compound, symmetry, case, method, remark, result, experiment
Ir3Pt5, P4/mmm, -, DFT-HSE06, doubtful: it includes the strain energy of another functional's geometry, formation energy 0.08 eV/atom, -
Zr4VN5, R-3m, -, PET-OMAD-S (machine-learned potential), without LO-TO splitting, ω_max(Γ) 576 cm-1, -
MnAgCuAl, "F-43m, cubic", "+2% biaxial strain in the (001) plane, other dimensions held", mBEEF, -, net magnetization 1.01 μB per atom, -
hexagonal lutetium oxide, -, -, DFT-HSE06, -, computed band gap Eg 5.60 eV, Lu2O3 (Ia-3): band gap 5.5 eV (optical edge)
FeIr₃, "P6₃/mmc, hexagonal", -, DFT (LDA), not the ground state, net magnetization 0.00 μB per atom, -
CrGeO3, Pmma, spins ferromagnetic, DFT-HSE06, doubtful, computed band gap Eg 0.49 eV, -
oxygen, "P4₂/mnm, tetragonal", -, HSE06+D3, -, largest on-site spin moment 0.830 μB; median photon energy hν for optical transitions 16.93 eV, -
MnCoSe2, P-4m2, -, DFT (LDA), doubtful, N(E) within ~0.2 eV of EF 1.062 states/eV per atom; average vF 1.552 10⁵ m/s; near-EF spin polarization -22.84 %; largest on-site spin moment 2.330 μB, -
VRh, "P4/mmm, tetragonal", -, WC, doubtful: it includes the strain energy of another functional's geometry, formation energy -0.37 eV/atom, -
VPd₅As, "P4/mmm, tetragonal", -, DFT-HSE06, doubtful: the cell isn't fully relaxed, net magnetization 0.31 μB per atom, -
LiBiOSe, "P4/nmm, tetragonal", -, MGGAC, -, computed band gap Eg 1.97 eV, -
Nb₄CoNi₃Si₄, "Pm, monoclinic", -, DFT-r2SCAN, -, N(E) within ~0.4 eV of EF 0.576 states/eV per atom, -
AuSbO₂, "C2/m, monoclinic", -, DFT-r2SCAN, -, electron band mass 0.71 m₀, -
LuAsO3, R3m, -, TASK, doubtful, harmonic average of the effective mass of holes over crystal directions 3.080 m₀, -
ThCr2Si2-type ScCo₂Si₂, -, -, PBEsol+SOC, -, N(E) within ~0.4 eV of EF 0.554 states/eV per atom, -
Mn₂Ir₃Zn, "P4/mmm, tetragonal", -, DFT (LDA), not the ground state; doubtful: it includes the strain energy of another functional's geometry, formation energy -0.16 eV/atom, -
zinc hexafluorotitanate, "Fm-3m, cubic", -, GLLB-SC, doubtful, harmonic average of the effective mass of holes over crystal directions 1.058 m₀, -
MnPd₅P, "P4/mmm, tetragonal", on the lattice of MnNi5P, DFT-r2SCAN, -, net magnetization 0.62 μB per atom, "unstrained MnPd5P (anti-CeCoIn5-type tetragonal, P4/mmm): saturation moment per atom 0.5714 μB (powder, 2 K, isothermal magnetization)"
rock salt cadmium sulfide, "Fm-3m, cubic", at 5 GPa, DFT-PBEsol, doubtful: the gap is so narrow that the bands may be crossed or inverted, computed band gap Eg 0.10 eV, "CdS (hexagonal (wurtzite), P63mc) at ambient pressure: band gap 2.44 eV (powder, UV-Vis diffuse reflectance)"
Li2MgCdF6, P4/mmm, -, HSE06@PBE, -, computed lowest direct band-gap energy E_dir 7.123 eV, -
Ti₂Nb₂Ge₃, "R-3m, rhombohedral", -, DFT-PBEsol, -, mean atomic volume 17.5 Å³/atom, -
TiTa₄Re₅, "P4/mmm, tetragonal", -, PET-OMat-S (machine-learned potential), -, stiffness matrix element C44 118.3 GPa; isotropic Poisson ratio (VRH) 0.289; longitudinal wave velocity of the polycrystalline aggregate 5.004 km/s; transverse sound velocity vt of the polycrystalline aggregate 2.725 km/s; ΘD (elastic) 357.4 K, -
Cr₂Pd₃Pt₅, "Pm, monoclinic", spins alternating (001) planes, DFT-HSE06, -, computed band gap Eg 0.00 eV, -
ZrTa₅B₆, "C2/m, monoclinic", +2% biaxial strain in the (001) plane, DFT-r2SCAN, -, N(E) within ~0.4 eV of EF 0.193 states/eV per atom; E(ε) − E(0) 14.83 meV/atom; average in-plane stress (σxx + σyy)/2 (tensile > 0) 9.299 GPa, -
Ga₃Al₂P₄Sb, "R3m, rhombohedral", -, DFT-r2SCAN, -, a-axis lattice constant 3.954 Å; length of lattice vector c 48.53 Å; ρ_calc 3.857 g/cm3; average nearest-neighbor distance 2.385 Å, -
C₄H₈N₂O₂Te, "P-1, triclinic", -, DFT (LDA), -, computed band gap Eg 2.06 eV, -
Ca3Au2AgTl3, P-62m, +3% biaxial strain in the (0001) plane, MACE-MPA-0 (machine-learned potential), -, E(ε) − E(0) 7.025 meV/atom; average in-plane stress (σxx + σyy)/2 (tensile > 0) 1.513 GPa, -
HfTi₃O₈, "Cm, monoclinic", -2% biaxial strain in the (001) plane, DFT-r2SCAN, -, a-axis lattice constant 10.33 Å; unit cell dimension b 3.769 Å; length of lattice vector c 7.740 Å; ρ_calc 5.265 g/cm3; average nearest-neighbor distance 1.930 Å; distance from oxygen to the closest atom in its first coordination shell 1.909 Å, -
Ga₄TeSe₃, "Cm, monoclinic", +1.6% uniaxial strain along [010], vdW-DF-C09, doubtful: the differences between the cells may be largely numerical noise or rounding, harmonic average of the effective mass of holes over crystal directions 0.235 m₀, -
TiTaGaC, "P-3m1, trigonal", -, WC, doubtful: it includes the strain energy of another functional's geometry, formation energy -0.71 eV/atom, -
SnGeSeTe, R3m, "+3% uniaxial strain along [0001], other dimensions held", DFT (LDA), "doubtful: the k-points may have missed a band edge, or a crossing of bands", computed lowest direct band-gap energy E_dir 0.366 eV, -
SbAl₃N₂P₂, "P3m1, trigonal", -, DFT-r2SCAN, -, mean atomic volume 15.6 Å³/atom, -